Simulation summary

According to TPSS, Mg₂GeSiO₆ [No. 9] (+3.6% [010] uniaxial strain, lateral dimensions fixed) has a calculated Eg^dir of 3.869 eV.
According to DFT-PBEsol, Ge₂SnSiO₈ [No. 47] has a calculated Eg^dir of 1.550 eV.
According to DFT-PBE, Ge₃Si₃N₈ [No. 44] (+2.25% [100] uniaxial strain, lateral dimensions fixed) has a calculated Eg^dir of 1.946 eV.
At the PBE0@PBE level, Al₅P₂As₃ [No. 8] shows a calculated Eg^dir of 3.180 eV.
At the DFT-PBE level, In₃GaP₄ [No. 215] (-1% uniaxial strain parallel to [110]) shows a calculated Eg^dir of 0.599 eV. Measurements on In0.75Ga0.25P (P63mc) find a band gap of 1.6 eV (nanostructure, 10 K, photoluminescence assigned to band-to-band emission).
According to DFT-PBEsol, Sc2InGaSe6 [R3] (+2% biaxial strain in the (0001) plane, other dimensions held) has a calculated Eg^dir of 0.463 eV.
According to HSE06@PBE, Mg4SeTe3 [P3m1] (+1.5% biaxial strain in the (0001) plane) has a calculated Eg^dir of 2.722 eV.
At the PBE+D3(BJ) level, Ba₂OCl₂ [No. 65] shows a calculated Eg^dir of 3.154 eV.
According to DFT (r2SCAN), TiSiO₄ (titanium orthosilicate) [No. 69] (external pressure of 6 GPa) has a calculated Eg^dir of 4.065 eV.
According to DFT-PBEsol, CdHg₃Zn₂S₆ [No. 156] has a calculated Eg^dir of 0.195 eV.
At the PBE+D3(BJ) level, MoSeTe [No. 187] ((0001) in-plane biaxial strain of -0.75%) shows a calculated Eg^dir of 0.766 eV.
At the DFT (LDA) level, HfZrO₄ (HZO) [No. 7] (+2% uniaxial strain parallel to [010]) shows a calculated Eg^dir of 4.131 eV.
According to DFT (r2SCAN), 8H-silicon carbide [No. 186] (+1.5% equibiaxial strain in (0001), other strain components zero) has a calculated Eg^dir of 3.277 eV. Measurements on unstrained SiC (cubic, F-43m) find a smallest direct gap of 6.0 eV (300 K).
At the DFT (LDA) level, LiAlTi2O6 [P4/mmm] shows a calculated Eg^dir of 0.902 eV.
At the DFT (LDA) level, PbCdI₄ [No. 10] shows a calculated Eg^dir of 2.261 eV.
According to HSE06@PBE, kyawthuite (BiSbO4) [C2/c] (+1.2% shear strain between [010] and [001]) has a calculated Eg^dir of 4.418 eV.
According to HSE06@PBE, Mo₄SeTe₇ [No. 6] ((001) in-plane biaxial strain of -0.8%) has a calculated Eg^dir of 1.242 eV.
According to DFT (r2SCAN), InI (indium(I) iodide) [No. 63] has a calculated Eg^dir of 1.623 eV.
According to HSE06@PBE, rock salt aluminum nitride (strained +1.2% in shear between [001] and [110]) has a calculated Eg^dir of 7.030 eV. Experimentally, AlN (F-43m) has a smallest direct gap of 5.93 eV (film, spectroscopic ellipsometry).
At the DFT-PBE level, NaLaHf₂O₆ [No. 121] ((110) in-plane biaxial strain of +1%) shows a calculated Eg^dir of 3.978 eV.
At the HSE06@PBE level, Ge₂Bi₂SeTe₄ [No. 8] shows a calculated Eg^dir of 0.637 eV.
At the DFT-PBEsol level, Hf₂ZrO₆ [No. 164] shows a calculated Eg^dir of 3.669 eV.
According to GW (G0W0@PBE), SnGe3Se3Te [Pm] (+5.4% shear strain between [100] and [010]) has a calculated Eg^dir of 0.672 eV.
At the DFT (r2SCAN) level, InBN2 [R3m] shows a calculated Eg^dir of 1.165 eV.
According to HSE06@PBE, alpha-quartz-type GaAsO4 [P3121] (+1.6% biaxial strain in the (10-10) plane, other dimensions held) has a calculated Eg^dir of 5.155 eV.
According to HSE06@PBE, WMoS₂Se₂ [No. 6] ((001) in-plane biaxial strain of -1.5%) has a calculated Eg^dir of 1.530 eV. In the lab, WMoS2Se2 (alloy, P63/mmc) shows an optical gap of 1.74 eV (nanostructure, UV-Vis absorbance).
According to DFT (LDA), In₂GaSe₂S [No. 8] ((100) in-plane biaxial strain of +2.4%) has a calculated Eg^dir of 0.350 eV.
At the BLYP level, HfGeSi2O8 [I-4m2] (+1.6% biaxial strain in the (001) plane) shows a calculated Eg^dir of 0.938 eV.
At the PBE+U level, BaSrTi₂O₆ (BST50) [No. 38] (in the unit cell of BaSrZr₂O₆) shows a calculated Eg^dir of 3.039 eV. Experiment gives BaSrTi2O6 (alloy, Pm-3m) a smallest direct gap of 3.96 eV (film, optical transmittance).
According to DFT-PBEsol, WMo₃Se₂Te₆ [No. 187] has a calculated Eg^dir of 0.572 eV.
At the hybrid DFT (HSE06) level, a sheet of SnHfS2Se2 (remark: doubtful: the gap is so narrow that the bands may be crossed or inverted) shows a calculated Eg^dir of 1.085 eV.
According to hybrid DFT (HSE06), Pb₃ZrTi₂O₉ [No. 99] has a calculated Eg^dir of 3.922 eV.